First-principles data

- hexagonal W2SbP2 [P63/mmc, hexagonal], on the lattice of Cr2SbP2: rev-vdW-DF2 avg. NN distance rNN 2.466 Å, ⟨d⟩ from the W site to its 3 NNs 2.407 Å
- ilmenite SnZnO3: LDA+U (remark: doubtful: it includes the strain energy of another functional's geometry) structural energy difference relative to the Cm form -142.2 meV/atom
- Al2TeSe [R3m]: PBE+D3(BJ) heat of formation -0.4 eV atom⁻¹
- Sn4S3Se4Te [P3m1], +3% uniaxial strain along [0001]: r²SCAN+D3(BJ) average transverse strain -0.194 %
- monoclinic Au2AsPO8 [C2, monoclinic]: MACE-MPA-0 (machine-learned potential) (remark: doubtful: it relaxed to a cell whose proportions differ from the given one's by over 8%; without LO-TO splitting) highest-frequency Γ mode without LO–TO splitting 921 cm^-1
- AlB2-type VB2 [P6/mmm, hexagonal]: MS2 D(E) averaged from about 0.2 eV below to about 0.2 eV above EF 0.394 states/eV per atom, avg. Fermi velocity vF 5.054 10⁵ m/s
- Co5AgCu2 [Pm], -0.8% biaxial strain in the (100) plane: DFT-PBE D(E) averaged from about 0.2 eV below to about 0.2 eV above EF 1.009 states/eV per atom, spin polarisation near the Fermi level -70.99 %, maximum local spin moment 1.705 μ_B, E_strain 1.303 meV/atom, average in-plane stress (tensile positive) -2.148 GPa
- CaPbZr2O6 [P4/mmm]: DFT-r2SCAN (remark: doubtful) harmonic mean of the directional hole effective masses 1.828 m0
- cubic MnS2 [Fd-3m, cubic]: PBE+rVV10L D(E) averaged from about 0.4 eV below to about 0.4 eV above EF 0.308 states/eV per atom, spin polarisation near the Fermi level -13.43 %, maximum local spin moment 2.878 μ_B; vs experiment: MnS2 (Pa-3): ordered moment = 5 μB (for Mn, 4.2 K)
- MoSTe, sheet, +1% uniaxial strain along a shortest lattice vector: HSE06@PBE calculated lowest direct band-gap energy E_dir 1.813 eV
- tetragonal Zr4HfN5 [I4/m, tetragonal], -1% uniaxial strain along [001]: PET-MAD-S 1.6 (machine-learned potential) E_strain 1.848 meV/atom, uniaxial stress (+ tensile, − compressive) -4.955 GPa
- tetragonal Sn2SSe [P4/mmm, tetragonal]: DFT-PBEsol V/N 25 Å3/atom
- Ti3Bi [P63/mmc]: SevenNet-l3i5 (machine-learned potential) minimum optical phonon frequency ω_min at the Γ point (imaginary modes negative) 64.95 cm^-1
- tetragonal TiCaO3, +1% biaxial strain in the (001) plane: PET-MAD-S 1.6 (machine-learned potential) V/N 11 Å3/atom; vs experiment: unstrained TiCaO3 (I4/mcm): volume = 11.76 Å³/atom (298 K, diffraction)
- orthorhombic WTiO5 [Pmn21, orthorhombic]: DFT-PBE crystallographic density Dx 5.459 g/cm³, avg. NN distance rNN 1.817 Å, lattice constant a 3.813 Å, b-axis lattice constant 3.918 Å, unit-cell edge length c 12.69 Å, ⟨d⟩ from the Ti site to its 5 NNs 1.982 Å
- tetragonal AlRuBi2O6 [P4/mmm, tetragonal]: MACE-MPA-0 (machine-learned potential) c44 32.29 GPa, Poisson's ratio (Hill) 0.375, polycrystalline longitudinal elastic wave velocity vl 5.251 km/s, aggregate shear-wave velocity VS 2.349 km/s, θD from the mean sound velocity 346.4 K
- MgZnTe2 [P3m1], +1.5% biaxial strain in the (11-20) plane: DFT-PBEsol lattice constant a 4.436 Å, unit-cell edge length c 7.412 Å, crystallographic density Dx 4.599 g/cm³, avg. NN distance rNN 2.686 Å, smallest first-neighbour distance of zinc 2.655 Å, maximum first-shell Zn–neighbour separation r_max 2.700 Å
- V3RuCo2Si3 [Imm2], +2.4% biaxial strain in the (001) plane: LAK D(E) averaged from about 0.2 eV below to about 0.2 eV above EF 0.499 states/eV per atom
- Al8Te2Se3S3 [P3m1]: PET-OMat-S+D3(BJ) (machine-learned potential) heat of formation -0.6 eV atom⁻¹
- monoclinic NbTi2ZrSi8 [Pm, monoclinic]: MS2 D(E) averaged from about 0.4 eV below to about 0.4 eV above EF 0.337 states/eV per atom
- rhombohedral GaInSeTe [R3m, rhombohedral], +1.5% biaxial strain in the (0001) plane: PET-OMAD-S+D3(BJ) (machine-learned potential) V/N 28 Å3/atom
- orthorhombic ZrGeO4 [Pmn21, orthorhombic], +1.5% biaxial strain in the (100) plane: DFT-PBE harmonic mean of the directional hole effective masses 1.951 m0, E_strain 4.638 meV/atom, average in-plane stress (tensile positive) 4.436 GPa
- trigonal FeCrAs2 [P-3m1, trigonal], +0.5% biaxial strain in the (0001) plane: DFT-PBE (0001) out-of-plane strain -0.390 %
- cubic FeRu [Pm-3m, cubic]: DFT-PBE heat of formation 0.2 eV atom⁻¹
- wolframite-type WMnO4, +3% biaxial strain in the (100) plane: r²SCAN+rVV10 (remark: doubtful) average electron effective mass 2.28 m0
- monoclinic Ni2Co3Si10 [C2/m, monoclinic]: DFT-PBEsol V/N 13 Å3/atom
- MgCdSn2P4 [I-4]: HSE06@PBE calculated band gap 1.6 eV
- TaMoTe4 [P-6m2], -1.2% biaxial strain in the (0001) plane: rev-vdW-DF2 lattice constant a 3.562 Å, unit-cell edge length c 14.01 Å, crystallographic density Dx 8.492 g/cm³, avg. NN distance rNN 2.761 Å, smallest first-neighbour distance of tantalum 2.785 Å, maximum first-shell Ta–neighbour separation r_max 2.785 Å
- Li4TiO4 [Cmcm], -1% uniaxial strain along [001]: GLLB-SC (remark: doubtful: the k-points may have missed a band edge, or a crossing of bands) average electron effective mass 5.00 m0
- HgZnSeTe [P3m1]: DFT-PBEsol arithmetic mean of the Voigt and Reuss shear moduli 16.55 GPa, Young's modulus (Voigt–Reuss–Hill average) 44.53 GPa, c11 66.36 GPa, c12 37.21 GPa, c13 33.39 GPa, c33 93.16 GPa
- Hf3Ge3N8 [R3]: PET-OMat-S (machine-learned potential) minimum optical phonon frequency ω_min at the Γ point (imaginary modes negative) 66.26 cm^-1
- hexagonal VMnN2Br2 [P-6m2, hexagonal], +1.5% biaxial strain in the (0001) plane: DFT (LDA) net magnetization 0.9 μB per atom